DSH predicts that the point defect Bi_Mn in thortveitite-type Mn2P2O7 in C2/m (site fraction 1/8) (remark: not the ground state) has a calculated maximum gap around the Fermi energy of 3.120 eV, a calculated ε(lowest unoccupied) − ε(highest occupied) of 3.120 eV, a total magnetization of the cell of 36 μ_B and a largest atomic spin magnetic moment of 4.577 μ_B. BEEF-vdW predicts that Re substituting for Cu (site 1 of 2) in kesterite Cu2ZnGeS4 in I-4 (1 in 10) has a calculated maximum gap around the Fermi energy of 0.307 eV and a calculated ε(lowest unoccupied) − ε(highest occupied) of 0.000 eV. When undoped Cu2ZnGeS4 (I-4) is measured, the band gap is 2.25 eV (single crystal, spectroscopic ellipsometry at room temperature). r²SCAN gives monoclinic ordered In0.625Al0.375Sb in Pm a calculated maximum gap around the Fermi energy of 0.646 eV and a calculated ε(lowest unoccupied) − ε(highest occupied) of 0.646 eV. r²SCAN0 predicts that the point defect In_Ga (site 2 of 6) in trigonal Ga6P5Sb in P3m1 (site fraction 1/24) has a calculated maximum gap around the Fermi energy of 1.227 eV and a calculated ε(lowest unoccupied) − ε(highest occupied) of 1.227 eV. WC predicts that a neutral Sr interstitial in Li2SrSe2 in P-3m1 (30-atom cell) has a calculated maximum gap around the Fermi energy of 2.692 eV and a calculated ε(lowest unoccupied) − ε(highest occupied) of 0.000 eV. HSE06 gives the point defect Rh_Si in tetragonal ZrSiO4 in I4_1/amd (12.5% Rh doping) a calculated maximum gap around the Fermi energy of 2.520 eV, a calculated ε(lowest unoccupied) − ε(highest occupied) of 2.520 eV, a total magnetization of the cell of 1 μ_B and a largest atomic spin magnetic moment of 0.511 μ_B. In experiments on undoped ZrSiO4 (body-centred tetragonal, I41/amd), the band gap is 6.5 eV (approximate). HSE06 gives rhombohedral Ca2HgI4 in R-3m a calculated maximum gap around the Fermi energy of 3.912 eV and a calculated ε(lowest unoccupied) − ε(highest occupied) of 3.912 eV. LC-ωPBE predicts that the point defect Co_Si (site 3 of 7) in orthorhombic Ge5Si7 in Pmm2 (site fraction 1/28) (remark: doubtful: the cell isn't fully relaxed) has a calculated maximum gap around the Fermi energy of 0.513 eV, a calculated ε(lowest unoccupied) − ε(highest occupied) of 0.000 eV, a total magnetization of the cell of 1 μ_B and a largest atomic spin magnetic moment of 1.865 μ_B. HSE06 predicts that Cd substituting for Zn (site 2 of 4) in BeZn7Te8 in Amm2 (1 in 14) has a calculated maximum gap around the Fermi energy of 2.322 eV and a calculated ε(lowest unoccupied) − ε(highest occupied) of 2.322 eV. HSE06 predicts that clinopyroxene MgGeO3 in C2/c has a calculated maximum gap around the Fermi energy of 4.590 eV and a calculated ε(lowest unoccupied) − ε(highest occupied) of 4.590 eV. In the lab, MgGeO3 (Pbca) shows an optical gap of 5.68 eV (polycrystal, 295 K, diffuse reflectance). HSE06 predicts that the point defect Ge_P (next to 2 Ga and 2 In) in monoclinic In3Ga2P2As3 in Cm (site fraction 1/6) has a calculated maximum gap around the Fermi energy of 0.918 eV and a calculated ε(lowest unoccupied) − ε(highest occupied) of 0.000 eV. ωB97X gives monoclinic GaAl2AsSb2 in Cm a calculated maximum gap around the Fermi energy of 5.567 eV and a calculated ε(lowest unoccupied) − ε(highest occupied) of 5.567 eV. MGGAC gives W substituting for Nb (8-fold site) in NaNb3O8 in Ibam (1 in 6) a calculated maximum gap around the Fermi energy of 2.393 eV and a calculated ε(lowest unoccupied) − ε(highest occupied) of 0.532 eV. r²SCAN predicts that the neutral point defect V_Ba (7-fold site) in orthorhombic Ba4BiI5 in Immm (30-atom supercell) has a calculated maximum gap around the Fermi energy of 1.111 eV and a calculated ε(lowest unoccupied) − ε(highest occupied) of 0.000 eV. HSE06 gives the neutral point defect V_Ga (site 1 of 3) in trigonal ordered Ga0.5Al0.5As in P3m1 (48-atom supercell) (remark: doubtful: the moment doesn't fit the electron count, so bands are partly filled on this k-mesh) a calculated maximum gap around the Fermi energy of 0.902 eV, a calculated ε(lowest unoccupied) − ε(highest occupied) of 0.000 eV, a total magnetization of the cell of 1.5 μ_B and a largest atomic spin magnetic moment of 0.299 μ_B. PBEsol predicts that the neutral point defect V_Sn in orthorhombic MgSc2SnN4 in Pmm2 (32-atom supercell) (remark: doubtful: the moment doesn't fit the electron count, so bands are partly filled on this k-mesh) has a calculated maximum gap around the Fermi energy of 1.360 eV and a calculated ε(lowest unoccupied) − ε(highest occupied) of 0.000 eV. mTASK gives the point defect Pb_Ga (site 2 of 2) in orthorhombic ordered In0.4Ga0.6N in Imm2 (site fraction 1/9) a calculated maximum gap around the Fermi energy of 0.728 eV and a calculated ε(lowest unoccupied) − ε(highest occupied) of 0.000 eV. In experiments on In0.4Ga0.6N (alloy, P63mc), the band gap is 2.05 eV (film, optical transmission). HSE06+D3(BJ) gives the neutral point defect V_S (site 4 of 4) in hexagonal ordered W0.25Mo0.75S2 in P-6m2 (48-atom supercell) a calculated maximum gap around the Fermi energy of 0.628 eV and a calculated ε(lowest unoccupied) − ε(highest occupied) of 0.628 eV. HSE06 predicts that the point defect Ga_Sn in monoclinic HfSn2PtS8 in C2/m (site fraction 1/4) (remark: doubtful: the k-mesh, or the interpolation on it, may be too coarse) has a calculated maximum gap around the Fermi energy of 1.411 eV. r²SCAN+D3(BJ)+SOC gives In2Ga3P2Sb3 in Cm a calculated maximum gap around the Fermi energy of 0.288 eV and a calculated ε(lowest unoccupied) − ε(highest occupied) of 0.288 eV. HSE06 predicts that the point defect Sn_S in rhombohedral β-CuCNS (site fraction 1/8) has a calculated maximum gap around the Fermi energy of 1.312 eV and a calculated ε(lowest unoccupied) − ε(highest occupied) of 0.000 eV. When undoped CuCNS (beta, hexagonal (rhombohedral), R3m) is measured, the band gap is 3.6 eV (powder, UV-visible absorption). HSE06 predicts that the point defect As_Te in monoclinic Ag2In2Se3Te in C2 (site fraction 1/4) has a calculated maximum gap around the Fermi energy of 0.720 eV and a calculated ε(lowest unoccupied) − ε(highest occupied) of 0.000 eV. rev-vdW-DF2 predicts that rhombohedral SnHgSe2 in R3m has a calculated maximum gap around the Fermi energy of 0.464 eV and a calculated ε(lowest unoccupied) − ε(highest occupied) of 0.464 eV. HSE06 predicts that orthorhombic CaV2O5 in Pmmn (remark: not the ground state; doubtful) has a calculated maximum gap around the Fermi energy of 3.124 eV. DD-RSH-CAM predicts that the point defect Cr_Sn in tetragonal Cd2SnSe4 in I-4 (site fraction 1/5) has a calculated maximum gap around the Fermi energy of 1.707 eV, a calculated ε(lowest unoccupied) − ε(highest occupied) of 1.707 eV, a total magnetization of the cell of 2 μ_B and a largest atomic spin magnetic moment of 3.132 μ_B. HSE06 gives Te substituting for I in RbSr2O6I in R-3 (1 in 4) a calculated maximum gap around the Fermi energy of 3.669 eV, a calculated ε(lowest unoccupied) − ε(highest occupied) of 0.791 eV, a total magnetization of the cell of 1 μ_B and a largest atomic spin magnetic moment of 0.168 μ_B. PBEsol gives a neutral Se-on-S antisite (next to 1 Mg and 3 Zn) in MgZn3S2Se2 in R3m (32-atom cell) a calculated maximum gap around the Fermi energy of 1.467 eV and a calculated ε(lowest unoccupied) − ε(highest occupied) of 1.467 eV. TM gives the point defect Te_Bi in tetragonal RbMgBi in P4/nmm (site fraction 1/8) a calculated maximum gap around the Fermi energy of 0.590 eV and a calculated ε(lowest unoccupied) − ε(highest occupied) of 0.000 eV. HSE06 predicts that orthorhombic CaN6 in Fddd has a calculated maximum gap around the Fermi energy of 4.780 eV and a calculated ε(lowest unoccupied) − ε(highest occupied) of 4.780 eV. optB88-vdW predicts that the point defect Si_P in orthorhombic KAu2PSe4 in I222 (site fraction 1/4) has a calculated maximum gap around the Fermi energy of 0.592 eV and a calculated ε(lowest unoccupied) − ε(highest occupied) of 0.000 eV. DSH gives monoclinic BS2 in P2_1/c a calculated maximum gap around the Fermi energy of 4.155 eV and a calculated ε(lowest unoccupied) − ε(highest occupied) of 4.155 eV. HSE06 predicts that the point defect As_N in L-Mg2NF (site fraction 1/10) has a calculated maximum gap around the Fermi energy of 3.078 eV and a calculated ε(lowest unoccupied) − ε(highest occupied) of 3.078 eV.